Calculated properties

Within RPBE harmonic vibrations, Pt3In/Re(0001) at −1% strain, 200 °C is found to have a ν(M–CO) of atop CO of 416 1/cm and a C-O stretch freq. (CO, top site) of 2034 1/cm.
BCl3 (temp. 120°C) was studied in B3LYP-D3(BJ), where its ETS on oxide equals 0.34 eV and its reaction energy ΔE on oxide equals -0.72 eV.
4H-SiC, doped with 10^19.5 cm⁻³ B, grown at 2200 °C with anion share 1 and 10^−1 bar of hydrogen was studied in VASP (PBEsol with hybrid band edges) (remark: hydrogen from H2 or its compound with the anion, whichever gives it the lower chemical potential), where its log10 of the p-type carrier density in 1/cm³ equals 16.87, its log₁₀(compensating charge density/cm⁻³) equals 17.12 and its supersaturation in energy terms equals -0.141 eV.
the AlSc3H (111) surface in Pm-3m was studied in r²SCAN+rVV10, where its surface energy σ equals 1.34 J m⁻².
Within VASP (PBE, initial state), the OH-functionalized Si surface made up of Br-Si-Si-OH dimers is found to have an O 1s BE shift of -0.18 eV and a Si 2p binding energy shift of the left atom of 0.53 eV.
V3Ge4Si2 in C222 was studied in DFT (r2SCAN), where its volumetric mass density equals 6.69 g/cm³, its ΔE vs. competing phases equals 123 meV/atom, its cohesion energy equals 4.53 eV per atom and its density of states at the Fermi energy equals 0.42 per eV per atom.
Sr2CaH6 in P-62m was studied in DFT (r2SCAN), where its volumetric mass density equals 3.01 g/cm³, its ΔE vs. competing phases equals 14 meV/atom and its cohesion energy equals 2.84 eV per atom.
Within DFT (r2SCAN), TaMg2Cu3O6 in C2/m is found to have a magnetic moment per atom of 0.00 μB per atom.
Within DFT (r2SCAN), ZnS in C2/m is found to have a cell volume per atom of 20.0 Å3/atom. Measurements on ZnS (10-layer polytype, P63mc) find a volume of 19.76 Å³/atom (diffraction).
Within DFT (r2SCAN), BeCaGe in P4/nmm is found to have a magnetic moment per atom of 0.00 μB per atom.
The (001) surface of chalcostibite CuSbS2 in Pnma was studied in DFT (PBE), where its ionisation energy equals 5.24 eV. Experimentally, CuSbS2 (Pnma) has an ionisation energy of 4.98 eV (surface cleaned in vacuo, no thermal treatment, Sb- and S-rich surface, XPS).
Pd2In3 in P-3m1 was studied in DFT (r2SCAN), where its volumetric mass density equals 9.26 g/cm³, its ΔE vs. competing phases equals -40 meV/atom, its cohesion energy equals 3.63 eV per atom and its density of states at the Fermi energy equals 0.27 per eV per atom.
Within VASP (PBE, half hole), the O-bridged Si dimer terminated by H (left) and NH2 (right) at a strain of +0.5% is found to have a Si 2p binding energy shift of the left atom of 1.17 eV and a ΔEB(Si 2p) of the right atom of 1.38 eV.
half-Heusler NiTbSb in F-43m was studied in DFT (r2SCAN), where its volumetric mass density equals 8.87 g/cm³ and its ΔE vs. competing phases equals -72 meV/atom.
CuLaSb2 in P4/nmm was studied in DFT (r2SCAN), where its volumetric mass density equals 7.35 g/cm³, its cohesion energy equals 4.05 eV per atom and its density of states at the Fermi energy equals 0.31 per eV per atom.
Within r²SCAN+rVV10, InYSe2 in R-3m is found to have a heat of formation of -1.50 eV per atom.